Computed values

With PBEsol, we obtain for Cu2ZnZrSe4 (space group C2) a V/N of 22.6 Å^3/atom.

Calculations on Ti3GaC (space group Pm-3m) with rSCAN (remark: doubtful: it includes the strain energy of another functional's geometry) yield an E_f of -0.73 eV/atom.

Calculations on La2Y3LuO9 (space group P3m1) with SevenNet-0 (machine-learned potential) yield a Hill-averaged shear modulus GH of 26.23 GPa, a modulus of elasticity (Hill average) of 73.72 GPa, an elastic stiffness c11 of 200.9 GPa, an elastic stiffness c12 of 137.7 GPa, an elastic stiffness c13 of 91.04 GPa and an elastic stiffness c33 of 153.9 GPa.

Calculations on Ba2SrIn2As4 (space group C2/m) (+2.4% biaxial strain in the (001) plane, other dimensions held) with HSE06 yield a mean nearest-neighbour distance of 2.874 Å, a shortest In–neighbor distance in the first coordination shell of 2.607 Å and a first-shell In bond distance (max.) of 2.866 Å.

Calculations on Fe2RuAl3 (space group P4/mmm) with PBEsol (remark: doubtful: it relaxed to a cell whose proportions differ from the given one's by over 8%) yield a net magnetization of 0.26 μ_B/atom.

Calculations on Ca3HgO (space group Pm-3m) with LDA yield a bulk modulus B0 of 59 GPa.

With WC, we obtain for FeNi (space group Pmma) a net magnetization of 1.61 μ_B/atom. Experiment gives Fe0.5Ni0.5 (alloy, Fm-3m) a saturation moment per atom of 1.69 μB (experimental value quoted from Swartzendruber et al.).

Calculations on LaY4 (space group I4/m) with PBEsol yield a bulk modulus B0 of 39 GPa.

With PBEsol, we obtain for Zn3Sn3Se2Te4 (space group C2/m) an average Zn-site bond length (6 nearest neighbors) of 2.817 Å.

With PBEsol, we obtain for UCo2Ni2In (space group Pm) a N(E) within ~0.4 eV of EF of 1.197 states/eV per atom and a total energy with respect to the Imm2-ordered phase of -2.524 meV atom⁻¹.

With LAK, we obtain for GaSiO3 (space group P-31m) a V/N of 11.7 Å^3/atom.

Calculations on Te2As2Se (space group R-3m) with PET-MAD-S 1.6+D3(BJ) (machine-learned potential) yield a bulk modulus B0 of 31 GPa.

Calculations on ordered MgSiSb0.5P0.5As (space group P1) with SevenNet-0 (machine-learned potential) yield a Hill-averaged shear modulus GH of 16.84 GPa, a modulus of elasticity (Hill average) of 45.91 GPa, a Poisson's ratio from the Hill-averaged bulk and shear moduli of 0.363, an isotropic aggregate VP of 4.778 km/s, a speed of sound (shear waves, polycrystal) of 2.215 km/s and an elastic-constant Debye temperature TD of 255.3 K.

Calculations on Sc2Ti2MoAl3 (space group I-4m2) with LDA yield a N(E) within ~0.2 eV of EF of 0.632 states/eV per atom.

Calculations on MnCo2Sn (space group Fm-3m) (+1% biaxial strain in the (111) plane) with r2SCAN yield a net magnetization of 1.31 μ_B/atom. In experiments on unstrained MnCo2Sn (Fm-3m), the saturation moment per atom is 1.27 μB.

With HSE06+D3, we obtain for GeH2ClI (space group Pna21) (at 6 GPa) a lattice parameter a of 7.963 Å, a b lattice parameter of 3.900 Å, a c lattice constant of 22.83 Å, a crystallographic density Dx of 4.441 g/cc, a mean nearest-neighbour distance of 1.836 Å and a shortest I–neighbor distance in the first coordination shell of 2.511 Å.